Q: What does TASK give for C4H8N3O4As (space group P1) (on the lattice of C4H8N3O4P) (remark: doubtful)?
A: The harmonic mean of the directional hole effective masses is 5.468 m_0.

Q: What does BEEF-vdW give for Li6PO5I (space group F-43m) (remark: doubtful)?
A: The harmonic mean of the directional hole effective masses is 4.042 m_0.

Task: estimate the hybrid DFT (HSE06) result for NaCl$_{3}$ (space group R-3m, no. 166) (+1% [1-100] uniaxial strain, lateral dimensions fixed) (remark: doubtful).
Answer: harmonic mean of the directional hole effective masses 2.330 m_0

Task: estimate the DFT (r2SCAN) result for Mg4Sb2S (space group I4/mmm).
Answer: harmonic mean of the directional hole effective masses 0.324 m_0

Task: estimate the DFT (r2SCAN) result for In$_{2}$CS (space group P-4m2, no. 115).
Answer: harmonic mean of the directional hole effective masses 0.206 m_0

Task: estimate the DFT-LDA result for BeAg2HfS4 (space group I-42m).
Answer: harmonic mean of the directional hole effective masses 3.870 m_0

Q: What does r2SCAN+D3(BJ) give for CdMg$_{2}$I$_{6}$ (space group C2/m, no. 12) (P = 4 GPa) (remark: doubtful)?
A: The harmonic mean of the directional hole effective masses is 0.799 m_0.

In experiments on unstrained MoNiO4 (C2/m), the ordered moment is 1.45 μB (for Ni, 1.5 K, neutron powder diffraction).
Task: estimate the hybrid DFT (HSE06) result for α-MoNiO$_{4}$ (space group C2/m, no. 12) (biaxially strained by +2.4% in the (001) plane, cell otherwise fixed).
Answer: harmonic mean of the directional hole effective masses 1.443 m_0, largest local spin magnetic moment μ$_{spin}$ 1.762 Bohr magnetons, energy relative to the unstrained structure 11.44 meV per atom and mean in-plane stress σ$_{∥}$ (positive = tensile) 5.801 GPa

Q: What does r2SCAN+D3(BJ) give for C$_{8}$H$_{8}$N$_{2}$Se$_{2}$ (space group C2/c, no. 15) (P = 3 GPa) (remark: doubtful)?
A: The harmonic mean of the directional hole effective masses is 1.916 m_0.

Q: What does r2SCAN+D3(BJ)-ATM give for C$_{2}$MgN$_{2}$Se$_{2}$ (space group P2$_{1}$/c, no. 14)?
A: The harmonic mean of the directional hole effective masses is 1.424 m_0.

Task: estimate the DFT (r2SCAN) result for PdBa$_{2}$Se (space group R-3m, no. 166).
Answer: harmonic mean of the directional hole effective masses 0.450 m_0, Voigt–Reuss–Hill shear modulus 18.32 GPa, Young's modulus (Voigt–Reuss–Hill average) 46.62 GPa, C$_{11}$ 56.84 GPa and C$_{12}$ 19.78 GPa

Q: What does PBEsol+U give for Ta$_{2}$NiO$_{6}$ (space group Cmmm, no. 65) (remark: not the ground state; doubtful)?
A: The harmonic mean of the directional hole effective masses is 1.346 m_0.